Within HSE06 hybrid DFT, Cu2Sb-type MnAlGe in P4/nmm (at p = 10 GPa) is found to have a theoretical electronic band gap of 0.00 eV. When MnAlGe (P4/nmm) at ambient pressure is measured, the band gap is 0 eV (metallic, no gap).
Within DFT-LDA, Cs5CuO2Te in P4/mmm (at p = 0.5 GPa) is found to have a theoretical electronic band gap of 0.53 eV.
Sn2S3Te in P3m1 was studied in HSE06 hybrid DFT, where its theoretical electronic band gap equals 0.00 eV.
Zn4Si in Im-3m (constrained to the Au4Si lattice) was studied in HSE06 hybrid DFT, where its theoretical electronic band gap equals 0.00 eV.